DFT results

Crystal & Symmetry & Case & Method & Remark & Result & experiment \\
\hline
SrBaRu2O6 & P4/mmm & -1.5% (001) biaxial strain & revPBE & - & magnetic moment per atom 0.34 μB/atom & - \\
HfMoN2 & P-6 & - & PET-OMat-S (machine-learned potential) & - & atomic volume 11.6 Å³ per atom & - \\
titanium(III) oxide chloride & Pmmn & - & r2SCAN+D3(BJ) & - & mean density of states in a window of roughly ±0.2 eV centred on EF 0.518 states/eV per atom & - \\
Ru5Ni3 & Pmm2 & -2.4% (001) biaxial strain & PBEsol & - & longest Ni bond length in the first coordination shell 2.679 angstrom; strain component in the direction normal to (001) 2.220 % & - \\
ReAg2Cl6 & R-3 & - & LDA & not the ground state; doubtful: it includes the strain energy of another functional's geometry & ΔEf -0.63 eV atom⁻¹ & - \\
PbSn & I-4m2 & - & PW91 & doubtful: it includes the strain energy of another functional's geometry & ΔEf 0.10 eV atom⁻¹ & - \\
Pt & Fm-3m & +2.4% biaxial strain in the (111) plane, other dimensions held & GFN1-xTB (tight binding) & - & energy relative to the unstrained structure 22.25 meV atom⁻¹; mean in-plane stress (negative in compression) 7.822 GPa & - \\
TiW & R-3m & - & PBE & doubtful: it includes the strain energy of another functional's geometry & energy relative to the R3 phase 203.3 meV atom⁻¹ & - \\
Pb2ZrHfO6 & P4mm & - & LDA & - & hole effective mass (harmonic mean over directions) 0.534 mₑ & - \\
D03 TaW3 & - & - & RPBE & - & atomic volume 16.6 Å³ per atom & - \\
B3AlN2P2 & P3m1 & - & LDA & - & calculated min. direct gap 0.842 eV & - \\
InGa3Sb4 & Amm2 & - & SevenNet-0 (machine-learned potential) & - & ΘD (elastic) 172.9 K & - \\
Chevrel-phase BaMo6S8 & - & - & BLYP & - & mean density of states in a window of roughly ±0.4 eV centred on EF 0.486 states/eV per atom & - \\
GeSi7 & P-4m2 & -1% (001) biaxial strain & PBE & - & electron band mass 0.38 mₑ & - \\
clinocervantite (antimony(III,V) oxide) & - & - & PW91 & - & ΔEf -1.17 eV atom⁻¹ & Sb2O4 (orthorhombic, Pna21): formation enthalpy = -214 kcal/mol, or -1.55 eV/atom (298 K) \\
NaLiTa2O6 & R3 & -1.5% uniaxial strain parallel to [1-100] & PBEsol & - & atomic volume 11.2 Å³ per atom & - \\
Ga3N2P & P63mc & - & PBE & - & calculated bandgap energy 0.00 eV & - \\
rubidium graphite & P6/mmm & +1.5% (0001) biaxial strain & PBE & - & atomic volume 14.0 Å³ per atom & - \\
In5GaAs6 & Cm & - & PBE & - & ΔEf -0.25 eV atom⁻¹ & - \\
Ti2PbC & P63/mmc & +1.5% (0001) biaxial strain & PBEsol & - & strain component in the direction normal to (0001) -0.757 % & - \\
CaHfH6 & C2/m & - & LDA & - & average Ca-site bond length (8 nearest neighbors) 2.202 angstrom & - \\
GaAlAs2 & F-43m & - & PET-MAD-S 1.6 (machine-learned potential) & - & ΔEf -0.53 eV atom⁻¹ & - \\
TiNbO4 & I-4m2 & +0.75% uniaxial strain parallel to [100] & PBE & - & magnetic moment per atom 0.11 μB/atom & - \\
InGaTe2 & I4/mcm & at 4 GPa, starting from the P4/ncc structure & PBE & - & atomic volume 27.5 Å³ per atom & - \\
Al2PAs & R3m & - & PBEsol & - & electron band mass 0.31 mₑ & - \\
YScInN3 & P-3m1 & 33% unlike-species pairs, P-3m1 ordering & PBE & - & hole effective mass (harmonic mean over directions) 0.429 mₑ; ΔE relative to the P3m1 configuration 0.373 meV atom⁻¹ & - \\
AgIn & P4/mmm & +1.2% biaxial strain in the (001) plane & r2SCAN+D4 & - & mean density of states in a window of roughly ±0.2 eV centred on EF 0.328 states/eV per atom; Fermi velocity averaged over the Fermi surface 12.16 10⁵ m/s; energy relative to the unstrained structure 2.035 meV atom⁻¹; mean in-plane stress (negative in compression) 1.334 GPa & - \\
CoPtCu & P3m1 & +4.5% biaxial strain in (0001), no Poisson relaxation & PBEsol & - & magnetic moment per atom 0.69 μB/atom & - \\
wurtzite gallium monoarsenide & - & uniaxial strain ∥ [11-20]: +3.6%, transverse dimensions constant & PBE & without LO-TO splitting & highest optical phonon frequency at Γ 249 cm^-1 & GaAs (P63mc): highest zone-centre phonon = 267 cm⁻¹ (nanostructure, Raman scattering at room temperature) \\
rock-salt cadmium(II) sulfide & Fm-3m & - & PBE0 & - & calculated bandgap energy 1.60 eV & CdS (P63mc): band gap = 2.5 eV (298 K) \\
zinc(II) sulfide & P63mc & - & PBEsol & - & electron band mass 0.17 mₑ & ZnS (hexagonal (C6v)): electron mass = 0.28 m_e (single crystal) \\
HfTaFe4 & P63mc & +0.75% (0001) biaxial strain & PBE & - & magnetic moment per atom 0.96 μB/atom & - \\